When Fe2Co3Ni3 (P-4m2) (-1% biaxial strain in the (001) plane) is calculated with MEAM (force field), the volume is 11.2 Å^3/atom.
When wurtzite AlAs (P63mc) (+3.6% biaxial strain in the (10-10) plane) is calculated with PET-OMat-S (machine-learned potential), the E(ε) − E(0) is 25.89 meV per atom and the mean in-plane stress (negative in compression) is 4.590 GPa.
We ran PBE on BaCdF4 (P4/mmm) and found that its ε_s is 11.7.
When HfVN2 (P4/mmm) is calculated with r2SCAN (remark: not the ground state), the electronic DOS in a window of about ±0.2 eV centered on the Fermi energy is 0.348 states/eV per atom, the mean Fermi velocity ⟨v_F⟩ is 4.637 10⁵ m/s, the spin polarization P close to the Fermi level is 45.82 % and the largest local magnetic moment (spin contribution) is 1.886 μB.
When NbMoO5 (Amm2) (-2.4% biaxial strain in the (001) plane) is calculated with PBEsol, the volume is 13.0 Å^3/atom.
We ran rev-vdW-DF2 on SnGe3Se3Te (Pm) (+1.5% [010] uniaxial strain, lateral dimensions fixed) (remark: doubtful) and found that its average electron effective mass is 0.24 mₑ.
We ran PBEsol on Li2H6SeSO10 (P1) (biaxially strained by +0.8% in the (010) plane) and found that its E(ε) − E(0) is 0.188 meV per atom and its mean in-plane stress (negative in compression) is 0.431 GPa.
When Si5C3Ge2 (R3m) is calculated with PBE, the volume is 15.1 Å^3/atom.
When InGaSSe (P-6m2) is calculated with LDA, the lowest optical phonon frequency at Γ (imaginary shown as negative) is 16.31 cm^-1.
We ran HSE06@PBE on β-Ge3N4 (+0.5% uniaxial strain parallel to [1-100]) and found that its theoretical band gap is 3.61 eV.
We ran GFN1-xTB (tight binding) on Co3NiSi8 (Pmmm) and found that its volume is 13.9 Å^3/atom.
When low clinoenstatite MgSiO3 (shear strain of +2.25% between the [010] and [001] directions) is calculated with PBE, the average electron effective mass is 0.42 mₑ.
We ran HSE06+D3(BJ) on a 2D sheet of Bi3SbSe6 and found that its theoretical minimum direct energy gap is 1.568 eV.
We ran LDA on Ga2PBr (P3m1) and found that its electronic DOS in a window of about ±0.4 eV centered on the Fermi energy is 0.161 states/eV per atom.
When SiWO5 (I4mm) (under 5 GPa) is calculated with PBEsol, the volumetric strain is -3.033 %.
We ran PBE on Cu4Zn4AsP3 (P-43m) (-3% biaxial strain in the (001) plane) and found that its electronic DOS in a window of about ±0.4 eV centered on the Fermi energy is 0.098 states/eV per atom and its mean in-plane stress (negative in compression) is -3.205 GPa.
When AlB2N2P (P3m1) is calculated with mBJ+SOC, the theoretical minimum direct energy gap is 2.366 eV.
We ran PBE+D3(BJ) on In3PAsSb (Cm) (remark: doubtful: it includes the strain energy of another functional's geometry) and found that its formation energy per atom is -0.11 eV atom⁻¹.
When CsAgO (I4/mmm) (biaxially strained by -1% in the (001) plane) is calculated with HSE06, the theoretical band gap is 2.78 eV.
We ran MACE-MPA-0 (machine-learned potential) on B3Al3As3Bi2Sb (Cm) (remark: without LO-TO splitting) and found that its highest optical phonon frequency at Γ is 380 cm^-1.
When Mg2SnZnO4 (I4mm) (under 6 GPa) is calculated with r2SCAN, the average electron effective mass is 0.35 mₑ.
We ran LDA on KYSn2O6 (Amm2) (at 2.5 GPa) and found that its theoretical minimum direct energy gap is 2.391 eV.
We ran PBE on Mg2CdCo3O6 (P3m1) and found that its formation energy per atom is -1.33 eV atom⁻¹.
When Sr4ZrTi3O12 (Pmmm) (under 4 GPa) is calculated with HSE06, the theoretical minimum direct energy gap is 3.695 eV.
When Mn2PI (Cm) is calculated with MACE-MPA-0 (machine-learned potential) (remark: doubtful), the bulk modulus is 34 GPa.
When Ru3HgC (Pm-3m) (-3% uniaxial strain parallel to [110]) is calculated with PBEsol, the electronic DOS in a window of about ±0.2 eV centered on the Fermi energy is 1.319 states/eV per atom, the E(ε) − E(0) is 12.01 meV per atom and the σ (uniaxial, tension positive) is -9.861 GPa.
When InBiNi2O6 (R3) is calculated with r2SCAN (remark: doubtful: a missing or small moment may come from starting with too little spin, or none), the lowest optical phonon frequency at Γ (imaginary shown as negative) is 119.5 cm^-1.
When HfO2 (P4_2/nmc) is calculated with LDA, the volume is 10.6 Å^3/atom. In the lab, HfO2 (P21/c) shows a volume of 11.53 Å³/atom (diffraction).
When LiAuS (P6_3/mmc) is calculated with HSEsol, the theoretical band gap is 0.21 eV.
When Co2OS (P-6m2) (under 10 GPa) is calculated with WC, the mean Fermi velocity ⟨v_F⟩ is 1.984 10⁵ m/s.
When B1 KF (under 7.5 GPa) is calculated with HSE06@PBE, the theoretical band gap is 9.21 eV. When KF (Fm-3m) at ambient pressure is measured, the band gap is 10.8 eV.
We ran SevenNet-l3i5 (machine-learned potential) on La2ScO2 (I4/mmm) and found that its lowest optical phonon frequency at Γ (imaginary shown as negative) is -71.83 cm^-1.